DFT results

When ZrTiO4 (alloy, Pbcn) is measured, the band gap is 3.65 eV (diffuse reflectance at room temperature). Within HSE, monoclinic ZrTiO₄ (space group C2/m) is found to have a theoretical energy gap of 4.74 eV. LiPbAcTe3 (space group P21/m) was studied in r²SCAN+rVV10, where its formation enthalpy equals -1.21 eV per atom.